Computed values

As measured, unstrained MgSiO3 (R-3) has a volume of 8.75 Å³/atom (diffraction). akimotoite (MgSiO3) [R-3] (+0.75% uniaxial strain along [1-100]) was studied in PET-MAD-S 1.6 (machine-learned potential), where its atomic volume equals 8.8 Å³ per atom.

HfCo<sub>2</sub>In [Fm-3m] was studied in OFR2, where its net magnetic moment μ equals 0.26 μ_B/atom.

Y<sub>2</sub>ZrN<sub>3</sub> [P-3m1] (at 8 GPa) was studied in LDA, where its electronic DOS in a window of about ±0.2 eV centered on the Fermi energy equals 0.181 states/eV per atom.

CsKAg2O4 [C2] was studied in HSE06, where its average distance d<sub>avg</sub> from Cs to the 6 nearest atoms equals 3.065 Å.

Y<sub>3</sub>LiAl<sub>2</sub> [P4/mmm] was studied in PBEsol (remark: without LO-TO splitting), where its highest optical phonon frequency at Γ equals 305 cm⁻¹.

Cu2SiO4 [I-42d] (+0.8% biaxial strain in the (001) plane) was studied in PET-OMat-S (machine-learned potential), where its energy difference ΔE with respect to the unstrained lattice equals 0.663 meV/atom and its direction-averaged in-plane stress σ<sub>ip</sub> (positive for tension) equals 1.240 GPa.

Within r2SCAN+rVV10+SOC, Hf<sub>3</sub>S<sub>4</sub>Se<sub>2</sub> [Cm] is found to have an atomic volume of 23.3 Å³ per atom.

Within PBEsol, Cs<sub>2</sub>KRbSe<sub>2</sub> [P-4m2] (on the lattice of Cs2KRbTe2) (remark: without LO-TO splitting) is found to have a highest optical phonon frequency at Γ of 86 cm⁻¹.

Ga<sub>4</sub>Se<sub>7</sub>S [P1] was studied in HSE06, where its maximum zone-centre vibrational frequency of the computational cell equals 400.6 cm⁻¹.

Within MACE-MPA-0 (machine-learned potential), MgTiIrPt [I-4m2] is found to have a C44 of 87.31 GPa, a polycrystalline Poisson's ratio ν (Hill average) of 0.331, a speed of sound (longitudinal, polycrystalline) of 4.764 km/s, a transverse acoustic velocity v<sub>T</sub> in polycrystalline form of 2.394 km/s and a Debye temperature Θ<sub>D</sub> from the average sound velocity of 322.6 K.

MoVSe<sub>4</sub> [P-6m2] was studied in PBEsol, where its maximum spin magnetic moment on a single atom equals 1.097 Bohr magnetons.

Ni3Sn [I4/mmm] (-2% biaxial strain in the (110) plane) was studied in r2SCAN, where its electronic DOS in a window of about ±0.2 eV centered on the Fermi energy equals 0.609 states/eV per atom, its avg. Fermi velocity v<sub>F</sub> equals 4.260 10⁵ m/s, its energy difference ΔE with respect to the unstrained lattice equals 8.674 meV/atom and its direction-averaged in-plane stress σ<sub>ip</sub> (positive for tension) equals -5.384 GPa.